Formula & Space group & System & Functional & Result & experiment \\
\hline
WSe2 & P6_3/mmc, #194 & - & r2SCAN+rVV10 & r2SCAN-BTE phonon thermal conductivity at 300 K, maximised over all directions 57.58 W/(m K) & - \\
InTe & R3m, #160 & temperature: 300 & r2SCAN+rVV10 & r2SCAN-BTE phonon thermal conductivity at 300 K, maximised over all directions 7.40 W/(m K); isotropic average of the lattice thermal conductivity tensor at 300 K without isotopic disorder (phonon Boltzmann equation, r2SCAN meta-GGA) 5.39 W/(m K); proportion of heat-carrying phonon scattering due to four-phonon interactions in an r2SCAN BTE calculation at 300 K 19.0 %; mean free path above which phonons carry half of the heat at 300 K (Boltzmann transport, r²SCAN) 90.5 nm; κ_lat along the a axis at 300 K from the phonon Boltzmann equation in r2SCAN 7.40 W/(m K); κph(300 K) parallel to b from the Peierls–Boltzmann equation at the r²SCAN level 7.40 W/(m K) & InTe (I4/mcm): thermal conductivity = 0.5 W/(m K) (300 K, lattice part, approximate) \\
SnBr2 & P-3m1, #164 & - & r2SCAN meta-GGA & net magnetization 0.00 μB per atom & - \\
Sb2Te2S & R3m, #160 & - & HSE06 hybrid DFT & calculated VBM–CBM gap 0.87 eV & - \\
Zr2CO & R-3m, #166 & - & r2SCAN meta-GGA & net magnetization 0.00 μB per atom & - \\
Cd3Te2S & Cc, #9 & - & G0W0@r2SCAN (with r2SCAN's spin-orbit coupling added) & calculated minimum direct band gap (G0W0+SOC) 1.53 eV; calculated G0W0+SOC direct–fundamental gap difference 0.00 eV & - \\
ordered Hf0.875Zr0.125O2 & P1, #1 & - & r2SCAN meta-GGA & calculated VBM–CBM gap 4.77 eV & - \\
SrPb4Se5 & R-3m, #166 & - & derived from AMSET without the carriers' screening of phonons (r2SCAN's bands fitted to HSE06's, with spin-orbit coupling), and from the phonons' Boltzmann equation (r2SCAN+rVV10) & peak n-type ZT at 600 K with the lattice thermal conductivity scaled from 300 K 0.22 & - \\
Tl2SrSb4Si4O20 & Pc, #7 & - & r2SCAN+rVV10 & calculated VBM–CBM gap 3.55 eV & - \\
rhombohedral BiI3 & R-3 & temperature: 300 & r2SCAN+rVV10 & lattice thermal conductivity along the most conductive direction at 300 K (dispersion-corrected r2SCAN) 0.60 W/(m K); isotropic average of the lattice thermal conductivity tensor at 300 K without isotopic disorder (phonon Boltzmann equation, r2SCAN meta-GGA) 0.51 W/(m K); proportion of heat-carrying phonon scattering due to four-phonon interactions in an r2SCAN BTE calculation at 300 K 14.0 %; mean free path above which phonons carry half of the heat at 300 K (Boltzmann transport, r²SCAN) 11.4 nm; κ_lat along the a axis at 300 K from the phonon Boltzmann equation in r2SCAN 0.61 W/(m K); κph(300 K) parallel to b from the Peierls–Boltzmann equation at the r²SCAN level 0.61 W/(m K) & - \\
OsIr2Al2Ge5 & I4/mmm, #139 & (211) surface plane & r2SCAN meta-GGA & surface energy σ 1.31 J/m^2 & - \\
BaSiI & I4_1/a, #88 & - & r2SCAN meta-GGA & theoretical density 4.04 g/cc; cohesive energy 3.88 eV/atom & - \\
Ca7Pb6La2Ge6Si3O34 & P-6 & temperature: 300 & r2SCAN meta-GGA & lattice thermal conductivity along the c axis at 300 K (BTE, r2SCAN) 1.25 W/(m K) & - \\
FeTi6SbO16 & P2, #3 & - & r2SCAN+U, with HSE06's ε∞ & maximum phonon frequency ω_max at Γ (with NAC) 859 cm-1; birefringence in the static limit 1.37 & - \\
InS & Pnnm, #58 & - & r2SCAN meta-GGA & V/N 27.4 Å³/atom & volume = 23.29 Å³/atom (diffraction) \\
rhombohedral BiFeO3 & R3c & - & r2SCANh & calculated smallest direct band-gap energy Eg,dir 3.27 eV; calculated band-gap energy (incl. SOC) 3.11 eV; theoretical density 8.37 g/cc; signed distance to the hull of all other phases (positive above) 10 meV/atom & density = 8.37 g/cm³ \\
RbNaMgBr3Cl & Pmc21 & - & DD-r2SCANH with spin-orbit coupling & calculated VBM–CBM gap 6.84 eV & - \\
ReMn3Al5Si3 & P4mm & gap: HSE06, wavelength: 365, period: 100, width: 30, height: 150 & r2SCAN, with independent particles & optical constant n of the film at a wavelength of 365 nm 4.35; film k at 365 nm 2.15 & - \\
Y4TaN5 & I4/m, #87 & (310) surface plane & r2SCAN meta-GGA & workfunction 1.61 eV & - \\
Rb2Au3 & Immm, #71 & - & r2SCAN meta-GGA & minimum eigenvalue of the electron-phonon resistivity tensor ρe-ph at 300 K 11.07 micro-ohm cm; electrical resistivity anisotropy ratio (max/min) 6.54; phonon-limited resistivity at 77 K from the Ziman formula (r2SCAN) 4.25 micro-ohm cm; temperature coefficient of the phonon-limited resistivity at 300 K in r2SCAN 0.338 % per K; r2SCAN Drude scattering time τ at 300 K 16.6 fs; Drude plasma frequency calculated with r2SCAN 4.02 eV & - \\
ordered In0.2Al0.8As & I-4, #82 & (130) surface plane & r2SCAN+rVV10 & surface energy σ 1.07 J/m^2 & - \\
YSb2O4Cl & P42_12, #90 & - & r2SCAN meta-GGA & rigidity modulus 33 GPa; Young's modulus of elasticity 83 GPa & - \\
LiAu & P4/mmm, #123 & - & DFT (PBEsol) & theoretical density 11.71 g/cc; signed distance to the hull of all other phases (positive above) -28 meV/atom; electronic DOS g(EF) 0.21 per eV per atom & - \\
Na6SrBi2Mg2HgO12 & P2, #3 & temperature: 300 & Boltzmann equation in PET-MAD, on a structure that the potential relaxed and DFT didn't & isotropic average of the lattice thermal conductivity κl at 300 K from MLP-based BTE calculations 1.46 W/(m K); lattice thermal conductivity (LTC) along the highest-LTC direction, MLFF-based BTE, 300 K 1.69 W/(m K); smallest eigenvalue of κ_lat (ML potential, phonon BTE, T = 300 K) 1.31 W/(m K); lattice thermal conductivity anisotropy ratio κ_max/κ_min at 300 K (BTE, machine-learned potential) 1.30; directionally averaged lattice thermal conductivity κL of the isotopically pure crystal at 300 K from the phonon BTE with an ML potential 1.46 W/(m K); average phonon linewidth-to-frequency ratio at 300 K from the Boltzmann transport equation with a machine-learned interatomic potential 4.40 % & - \\
NiSnO3 & R3c, #161 & - & r2SCAN+U & rigidity modulus 93 GPa; Young's modulus of elasticity 241 GPa & - \\
Cs2PbCl2F2 & I4/mmm, #139 & - & DD-r2SCANH with spin-orbit coupling & DD-r²SCANH direct–fundamental gap difference Eg,dir − Eg 0.00 eV & - \\
Cs2MgCd2Te4 & Pnma, #62 & - & r2SCAN+rVV10 & theoretical density 4.96 g/cc; signed distance to the hull of all other phases (positive above) 17 meV/atom; cohesive energy 2.76 eV/atom & - \\
CdGa26P26S & R3m & - & r2SCANh & formation enthalpy -0.54 eV/atom & - \\
Sc4TiTaMo4C10 & R3m, #160 & - & isotropic Eliashberg theory in r2SCAN & isotropic Eliashberg Tc 37.6 K & - \\
LiZn4InN4 & C2, #5 & - & HSE06 hybrid DFT & V/N 12.1 Å³/atom & - \\
NaInSn3Ge2 & P2_12_12, #18 & temperature: 300 & r2SCAN meta-GGA & lattice thermal conductivity along the c axis at 300 K (BTE, r2SCAN) 1.39 W/(m K) & - \\
RaSrCu4O8 & Cmmm, #65 & - & HSE06 hybrid DFT & calculated VBM–CBM gap 2.64 eV & - \\